Computed values

monoclinic ordered Zr₀.₂₅Ti₀.₇₅O₂ (Pm, no. 6) was studied in GGA-PBEsol, where its lattice constant a equals 6.035 angstrom, its unit-cell parameter b equals 3.790 angstrom, its unit-cell edge length c equals 9.174 angstrom, its mass per unit volume equals 2.871 g/cm^3, its average nearest-neighbor distance equals 1.855 angstrom and its conventional unit cell angle β equals 90.81 °.

monoclinic Pt₃Ta₅Si₈ (Pm, no. 6) was studied in r²SCAN, where its lattice constant a equals 6.599 angstrom, its unit-cell parameter b equals 3.534 angstrom, its unit-cell edge length c equals 10.37 angstrom, its mass per unit volume equals 11.80 g/cm^3, its average nearest-neighbor distance equals 2.479 angstrom and its conventional unit cell angle β equals 94.38 °.

Within GGA-PBE, rhombohedral AlInSc₃N₅ (R3m, no. 160) (+1% strain applied along the [11̄00] axis) is found to have a lattice constant a of 3.200 angstrom, a unit-cell edge length c of 38.45 angstrom, a mass per unit volume of 5.100 g/cm^3, an average nearest-neighbor distance of 2.216 angstrom, a smallest first-neighbour distance of scandium of 2.228 angstrom and a largest Sc–ligand distance in the first coordination shell of 2.274 angstrom.

SiGe (P3m1) was studied in GGA-PBEsol, where its lattice constant a equals 3.931 angstrom, its unit-cell edge length c equals 9.621 angstrom, its mass per unit volume equals 3.897 g/cm^3, its average nearest-neighbor distance equals 2.390 angstrom, its smallest first-neighbour distance of germanium equals 2.406 angstrom and its largest Ge–ligand distance in the first coordination shell equals 2.456 angstrom.

Within GGA-PBEsol, tetragonal ordered Cd₀.₅Hg₀.₅O (P4/mmm, no. 123) is found to have a lattice constant a of 3.385 angstrom, a unit-cell edge length c of 4.772 angstrom, a mass per unit volume of 10.48 g/cm^3, an average nearest-neighbor distance of 2.386 angstrom, a smallest first-neighbour distance of cadmium of 2.386 angstrom and a largest Cd–ligand distance in the first coordination shell of 2.393 angstrom.

In the lab, unstrained SnCdO3 (perovskite type, Pnma) shows a density of 7.615 g/cm³ (X-ray cell volume). monoclinic SnCdO₃ (C2/m, no. 12) ((001)-plane biaxial strain: -2%) was studied in r²SCAN, where its lattice constant a equals 12.03 angstrom, its unit-cell parameter b equals 3.199 angstrom, its unit-cell edge length c equals 6.808 angstrom, its mass per unit volume equals 7.140 g/cm^3, its average nearest-neighbor distance equals 2.067 angstrom and its smallest first-neighbour distance of tin equals 1.984 angstrom.

Within r²SCAN, MoTaSi2 (Pmm2) (at 2.5 GPa) is found to have a lattice constant a of 4.545 angstrom, a unit-cell parameter b of 7.585 angstrom, a unit-cell edge length c of 6.819 angstrom, a mass per unit volume of 9.411 g/cm^3 and an average nearest-neighbor distance of 2.519 angstrom.

monoclinic FeRbTe₂ (C2/c, no. 15) ((100)-plane biaxial strain: -1.5%) was studied in GGA-PBE, where its lattice constant a equals 8.162 angstrom, its unit-cell parameter b equals 12.82 angstrom, its unit-cell edge length c equals 5.892 angstrom, its mass per unit volume equals 4.593 g/cm^3, its average nearest-neighbor distance equals 2.839 angstrom and its smallest first-neighbour distance of rubidium equals 3.743 angstrom.

trigonal ordered CdSe₀.₅Te₀.₅ (P3m1, no. 156) was studied in DFT-LDA, where its lattice constant a equals 4.376 angstrom, its unit-cell edge length c equals 7.169 angstrom, its mass per unit volume equals 6.026 g/cm^3 and its average nearest-neighbor distance equals 2.642 angstrom.

In the lab, AgMg (CsCl type (B2), Pm-3m) at ambient pressure shows a = 3.287 Å. In the lab, AgMg (beta', Pm-3m) at ambient pressure shows a density of 6.05 g/cm³ (single crystal, 250 K). B2 AgMg (Pm3̄m, no. 221) (at 12 GPa) was studied in GGA-PBEsol, where its lattice constant a equals 3.150 angstrom, its mass per unit volume equals 7.019 g/cm^3, its average nearest-neighbor distance equals 2.728 angstrom, its smallest first-neighbour distance of silver equals 2.728 angstrom, its largest Ag–ligand distance in the first coordination shell equals 2.728 angstrom and its volume change equals -11.63 %.

Within GGA-PBEsol, Pt3Ni3GeSi2 (I-4m2) (+0.75% biaxial strain in the (001) plane) is found to have a lattice constant a of 3.805 angstrom, a unit-cell edge length c of 17.75 angstrom, a mass per unit volume of 11.51 g/cm^3, an average nearest-neighbor distance of 2.380 angstrom, a smallest first-neighbour distance of silicon of 2.353 angstrom and a largest Si–ligand distance in the first coordination shell of 2.390 angstrom.

hexagonal ordered W₀.₅Mo₀.₅O₂ (P6̄m2, no. 187) ((0001)-plane biaxial strain: +1%) was studied in PBE+D3(BJ), where its lattice constant a equals 2.845 angstrom, its unit-cell edge length c equals 9.969 angstrom, its mass per unit volume equals 8.171 g/cm^3, its average nearest-neighbor distance equals 2.047 angstrom, its smallest first-neighbour distance of molybdenum equals 2.043 angstrom and its largest Mo–ligand distance in the first coordination shell equals 2.043 angstrom.

In the lab, ZrO2 (P21/c) shows a = 5.148, b = 5.203, c = 5.316 Å (on the paper's own axes) and a density of 5.89 g/cm³ (baddeleyite, specific gravity). Within GGA-PBE, monoclinic ZrO₂ is found to have a lattice constant a of 5.192 angstrom, a unit-cell parameter b of 5.244 angstrom, a unit-cell edge length c of 5.380 angstrom, a mass per unit volume of 5.668 g/cm^3, an average nearest-neighbor distance of 2.095 angstrom and a conventional unit cell angle β of 99.66 °.

In the lab, GaP (P63mc) shows a = 3.839, c = 6.34 Å (nanostructure, powder X-ray diffraction). In the lab, unstrained GaP (zinc blende, F-43m) shows a density of 4.138 g/cm³. Within GGA-PBE, wurtzite GaP (P6₃mc, no. 186) (+2.4% strain applied along the [112̄0] axis) is found to have a lattice constant a of 3.885 angstrom, a unit-cell edge length c of 6.375 angstrom, a mass per unit volume of 3.953 g/cm^3, an average nearest-neighbor distance of 2.382 angstrom, a smallest first-neighbour distance of phosphorus of 2.382 angstrom and a largest P–ligand distance in the first coordination shell of 2.403 angstrom.

Measurements on unstrained GeTe (rhombohedral, R3m) find a = 4.156, c = 10.663 Å (hexagonal axes). Measurements on unstrained GeTe (rhombohedral, low-temperature, R3m) find a density of 6.2 g/cm³ (experimental density). Within GGA-PBEsol, alpha-GeTe (R3m, no. 160) ((112̄0)-plane biaxial strain: +1.6%) is found to have a lattice constant a of 4.206 angstrom, a unit-cell edge length c of 10.65 angstrom, a mass per unit volume of 6.185 g/cm^3, an average nearest-neighbor distance of 2.828 angstrom, a smallest first-neighbour distance of germanium of 2.828 angstrom and a largest Ge–ligand distance in the first coordination shell of 3.211 angstrom.

Within GGA-PBEsol, orthorhombic CaS₃ (Pmm2, no. 25) (at 1 GPa) (remark: doubtful: the k-mesh, or the interpolation on it, may be too coarse) is found to have a lattice constant a of 4.169 angstrom, a unit-cell parameter b of 5.107 angstrom, a unit-cell edge length c of 3.841 angstrom, a mass per unit volume of 2.767 g/cm^3, an average nearest-neighbor distance of 2.459 angstrom and a smallest first-neighbour distance of calcium of 2.790 angstrom.